formula & symmetry & system & functional & remark & result & lab value \\
\hline
AgBiO2 & P4mm & - & DFT (PBE) & doubtful & cell length c 3.934 Å & - \\
Pb2SSe & R-3m & +2.4% biaxial strain in the (10-10) plane & DFT (PBE) & - & cell length c 21.66 Å; ρ 7.443 g/cm^3; average nearest-neighbor distance 3.039 Å; smallest first-neighbour distance of selenium 3.111 Å; largest Se–ligand distance in the first coordination shell 3.131 Å; strain component in the direction normal to (10-10) -2.092 % & - \\
Nb2Cr2CN & P4mm & -4.5% uniaxial strain along [100] & DFT (r2SCAN) & - & cell length c 7.349 Å; ρ 7.915 g/cm^3; average nearest-neighbor distance 2.073 Å; smallest first-neighbour distance of carbon 2.059 Å; largest C–ligand distance in the first coordination shell 2.300 Å; average lateral strain 1.212 % & - \\
In2AlN3 & P3m1 & -1% biaxial strain in the (10-10) plane & DFT (PBEsol) & - & cell length c 16.42 Å; ρ 6.065 g/cm^3; average nearest-neighbor distance 2.018 Å; smallest first-neighbour distance of nitrogen 1.866 Å; largest N–ligand distance in the first coordination shell 2.179 Å; strain component in the direction normal to (10-10) 0.889 % & - \\
In2Ga2As3P & P3m1 & +3% biaxial strain in the (10-10) plane & DFT (PBEsol) & - & cell length c 13.97 Å; ρ 5.039 g/cm^3; average nearest-neighbor distance 2.508 Å; smallest first-neighbour distance of arsenic 2.498 Å; largest As–ligand distance in the first coordination shell 2.697 Å; strain component in the direction normal to (10-10) -1.899 % & - \\
CuSnO2 & P4mm & -1.2% biaxial strain in the (001) plane & PBE+D3(BJ) & doubtful & cell length c 4.331 Å; ρ 5.737 g/cm^3; strain component in the direction normal to (001) 2.119 % & - \\
Ti2TaNi2Al11 & P4mm & +2% biaxial strain in the (100) plane & DFT (PBE) & - & cell length c 16.18 Å; ρ 4.637 g/cm^3; average nearest-neighbor distance 2.710 Å; smallest first-neighbour distance of nickel 2.557 Å; largest Ni–ligand distance in the first coordination shell 2.967 Å; strain component in the direction normal to (100) -1.453 % & - \\
ScInGaN3 & P3m1 & -0.8% biaxial strain in the (10-10) plane & DFT (PBEsol) & - & cell length c 7.575 Å; ρ 6.863 g/cm^3; average nearest-neighbor distance 2.188 Å; smallest first-neighbour distance of indium 2.275 Å; largest In–ligand distance in the first coordination shell 2.304 Å; strain component in the direction normal to (10-10) 0.628 % & - \\
GaAl6P7 & R3m & +2% uniaxial strain along [1-100] & DFT (PBEsol) & - & cell length c 66.01 Å; ρ 2.580 g/cm^3; average nearest-neighbor distance 2.368 Å; smallest first-neighbour distance of phosphorus 2.361 Å; largest P–ligand distance in the first coordination shell 2.387 Å; average lateral strain -0.508 % & - \\
A7 Sb & - & -2.4% uniaxial strain along [0001] & DFT (PBE) & doubtful & cell length c 11.18 Å & unstrained Sb (rhombohedral, R-3m): a = 4.307, c = 11.273 Å (hexagonal axes) \\
CuSbCl2I2 & P3m1 & at 3 GPa & PBE+D3(BJ) & doubtful & cell length c 10.98 Å; smallest first-neighbour distance of copper 2.673 Å; largest Cu–ligand distance in the first coordination shell 2.691 Å & - \\
Ru2Co3Au3 & P4mm & +1% uniaxial strain along [100] & DFT (PBEsol) & - & cell length c 7.355 Å; ρ 14.56 g/cm^3; average nearest-neighbor distance 2.553 Å; smallest first-neighbour distance of cobalt 2.449 Å; largest Co–ligand distance in the first coordination shell 2.784 Å; average lateral strain -0.402 % & - \\
BaSrTa2O6 & P4/mmm & +0.8% uniaxial strain along [100] & DFT (PBEsol) & - & cell length c 8.088 Å; ρ 8.483 g/cm^3; average nearest-neighbor distance 2.186 Å; smallest first-neighbour distance of tantalum 1.997 Å; largest Ta–ligand distance in the first coordination shell 2.047 Å; average lateral strain -0.191 % & - \\
Mo3Ru3P2 & Pm & at 6 GPa & DFT (PBEsol) & doubtful & cell length c 7.498 Å & - \\
TiC & P6_3/mmc & -1% biaxial strain in the (10-10) plane & DFT (PBEsol) & - & cell length c 4.209 Å; ρ 4.245 g/cm^3; average nearest-neighbor distance 2.069 Å; smallest first-neighbour distance of carbon 2.069 Å; largest C–ligand distance in the first coordination shell 2.104 Å; strain component in the direction normal to (10-10) 1.108 % & unstrained TiC (Fm-3m): density 4.92 g/cm³ (298 K) \\
Sr2HfSnO6 & I4/m & -3% uniaxial strain along [110] & DFT (PBE) & - & cell length c 8.370 Å; ρ 6.952 g/cm^3; average nearest-neighbor distance 2.169 Å; smallest first-neighbour distance of strontium 2.613 Å; largest Sr–ligand distance in the first coordination shell 2.850 Å; average lateral strain 0.649 % & - \\
Y3Ti3Al2C2 & P4mm & +3% biaxial strain in the (100) plane & DFT (PBE) & - & cell length c 9.398 Å; ρ 4.144 g/cm^3; average nearest-neighbor distance 2.377 Å; smallest first-neighbour distance of yttrium 2.255 Å; largest Y–ligand distance in the first coordination shell 2.343 Å; strain component in the direction normal to (100) -1.730 % & - \\
14H-SiC & P3m1 & +3% biaxial strain in the (10-10) plane & DFT (PBEsol) & - & cell length c 36.37 Å; ρ 3.050 g/cm^3; average nearest-neighbor distance 1.898 Å; smallest first-neighbour distance of silicon 1.898 Å; largest Si–ligand distance in the first coordination shell 1.946 Å; strain component in the direction normal to (10-10) -0.986 % & unstrained SiC (4H, P63mc): density 3.2 g/cm³; unstrained SiC (P3m1): a = 3.08, c = 35.277 Å (diffraction) \\
In5Ga2P4As3 & R3m & +1% biaxial strain in the (11-20) plane & DFT (PBE) & - & cell length c 72.92 Å; ρ 4.750 g/cm^3; average nearest-neighbor distance 2.557 Å; smallest first-neighbour distance of gallium 2.499 Å; largest Ga–ligand distance in the first coordination shell 2.545 Å; strain component in the direction normal to (11-20) -0.663 % & - \\
TiWC & P3m1 & +2% biaxial strain in the (10-10) plane & DFT (r2SCAN) & - & cell length c 4.917 Å; ρ 10.49 g/cm^3; average nearest-neighbor distance 2.116 Å; smallest first-neighbour distance of titanium 2.108 Å; largest Ti–ligand distance in the first coordination shell 2.139 Å; strain component in the direction normal to (10-10) -1.381 % & - \\
Pb2BiTaO6 & R-3 & +2% uniaxial strain along [11-20] & DFT (PBE) & - & cell length c 14.15 Å; ρ 9.568 g/cm^3; average nearest-neighbor distance 2.157 Å; smallest first-neighbour distance of oxygen 2.009 Å; largest O–ligand distance in the first coordination shell 2.024 Å; average lateral strain -0.676 % & - \\
tetragonal GeO2 & - & +1% biaxial strain in the (100) plane & DFT (PBE) & - & cell length c 2.937 Å; ρ 5.885 g/cm^3; average nearest-neighbor distance 1.911 Å; smallest first-neighbour distance of oxygen 1.911 Å; largest O–ligand distance in the first coordination shell 1.948 Å; strain component in the direction normal to (100) -1.092 % & unstrained GeO2 (P42/mnm): a = 4.407, c = 2.862 Å (diffraction); unstrained GeO2 (tetragonal, P42/mnm): density 6.239 g/cm³ (298 K) \\
PbHfO3 & P4mm & - & DFT (r2SCAN) & doubtful & cell length c 4.212 Å & - \\
WVS4 & P-6m2 & +3% biaxial strain in the (10-10) plane & PBE+D3(BJ) & - & cell length c 12.21 Å; ρ 5.635 g/cm^3; average nearest-neighbor distance 2.369 Å; smallest first-neighbour distance of vanadium 2.341 Å; largest V–ligand distance in the first coordination shell 2.365 Å; strain component in the direction normal to (10-10) -0.828 % & - \\
Ti2InN & P6_3/mmc & -1.5% uniaxial strain along [11-20] & DFT (r2SCAN) & - & cell length c 14.11 Å; ρ 6.549 g/cm^3; average nearest-neighbor distance 2.311 Å; smallest first-neighbour distance of titanium 2.089 Å; largest Ti–ligand distance in the first coordination shell 2.105 Å; average lateral strain 0.347 % & unstrained Ti2InN (P63/mmc): density 6.54 g/cm³ (theoretical density from lattice parameters); unstrained Ti2InN (hexagonal, P63/mmc): a = 3.07, c = 13.97 Å \\
ZrTi4N5 & I4/m & +2.4% uniaxial strain along [100] & DFT (PBE) & - & cell length c 4.329 Å; ρ 5.677 g/cm^3; average nearest-neighbor distance 2.114 Å; smallest first-neighbour distance of titanium 2.079 Å; largest Ti–ligand distance in the first coordination shell 2.240 Å; average lateral strain -0.465 % & - \\
Lu3CuS3Te2 & P-62m & -3% biaxial strain in the (10-10) plane & DFT (PBE) & - & cell length c 4.172 Å; ρ 4.892 g/cm^3; average nearest-neighbor distance 2.469 Å; smallest first-neighbour distance of tellurium 2.924 Å; largest Te–ligand distance in the first coordination shell 2.950 Å; strain component in the direction normal to (10-10) 3.469 % & - \\
TiSnAs2S2 & Imm2 & - & DFT (PBE) & doubtful & cell length c 13.65 Å & - \\
hcp Ru & P6_3/mmc & -2.4% biaxial strain in the (10-10) plane & DFT (PBE) & - & cell length c 4.187 Å; ρ 12.60 g/cm^3; average nearest-neighbor distance 2.611 Å; smallest first-neighbour distance of ruthenium 2.611 Å; largest Ru–ligand distance in the first coordination shell 2.739 Å; strain component in the direction normal to (10-10) 1.631 % & unstrained Ru (P63/mmc): a = 2.706, c = 4.282 Å (polycrystal, X-ray diffraction); unstrained Ru (hexagonal close packed, P63/mmc): density 12.2 g/cm³ \\
Al4TeSeS2 & P3m1 & - & PBE+D3(BJ) & doubtful & cell length c 16.16 Å & - \\
TaNbS2F4 & P4/mmm & -1% uniaxial strain along [100] & DFT (PBEsol) & - & cell length c 9.350 Å; ρ 4.522 g/cm^3; average nearest-neighbor distance 2.089 Å; smallest first-neighbour distance of niobium 2.005 Å; largest Nb–ligand distance in the first coordination shell 2.027 Å; average lateral strain 0.059 % & - \\
Ge13Si & R3m & -1.5% biaxial strain in the (10-10) plane & DFT (r2SCAN) & - & cell length c 67.50 Å; ρ 5.223 g/cm^3; average nearest-neighbor distance 2.419 Å; smallest first-neighbour distance of silicon 2.376 Å; largest Si–ligand distance in the first coordination shell 2.429 Å; strain component in the direction normal to (10-10) 0.696 % & - \\